DFT results

| crystal | space group | method | result | experiment |
|---|---|---|---|---|
| CoCu2 | C2/m | MACE-MPA-0 (machine-learned potential) | cell volume per atom 11.7 A^3/atom | - |
| ilmenite KSbO3 | - | PBE | a-axis lattice constant 5.480 Å; unit-cell parameter c 18.59 Å; density 4.304 g/cm3; average nearest-neighbor distance 2.146 Å | a = 5.361, c = 18.211 Å (diffraction) |